How well do first-principles methods describe ε-NbN?

### Lattice constant a
| source | value | notes |
|---|---|---|
| r2SCAN | 2.991 Å | calculated |
| measured | 2.952 Å | ε (NbN I), hexagonal, X-ray powder diffraction |
| measured | 2.951 Å | ε, TiAs type, 298 K |
| measured | 2.956 Å | NbN I, hexagonal |
| measured | 2.96 Å | hexagonal epsilon, powder, 300 K, synchrotron angle-dispersive XRD refinement |

### Lattice constant c
| source | value | notes |
|---|---|---|
| r2SCAN | 11.18 Å | calculated |
| measured | 11.25 Å | hexagonal epsilon, powder, 300 K, synchrotron angle-dispersive XRD refinement |
| measured | 11.272 Å | ε, hexagonal |
| measured | 11.25 Å | ε (NbN I), hexagonal, X-ray powder diffraction |